At the r2SCAN, from the optical spectrum level, CaPb3Sn (Cmmm) shows an intraband plasma frequency of 4.87 eV. According to r²SCAN, magnesium difluoride (P4_2/nmc, #137) has a V/N of 11 Å³ per atom. Experiment gives MgF2 (P42/mnm) a volume of 10.88 Å³/atom (diffraction). According to HSE, RbSb (rubidium antimonide) (P2_12_12_1, #19) has a theoretical direct gap Eg^dir of 1.13 eV. Experiment gives RbSb (P212121) a band gap of 0.88 eV. At the r²SCAN level, Tb2AsO8P (Pc, #7) (remark: 4f moments left out) shows a magnetic moment per atom of 0.0 μB per atom. According to HSE, AuGeAs (Cc, #9) has a theoretical bandgap of 0.4 eV. According to r²SCAN, AlPN2 (Pmn2_1, #31) has a theoretical bandgap of 2.1 eV. According to r2SCAN+rVV10, Al2Ga3SbAs4 (Cm, #8) has a formation energy from the elements of -0.4 eV per atom. According to r²SCAN, Rb2Ti3O7 (rubidium titanium oxide) (C2/m, #12) has a static relative permittivity of 23.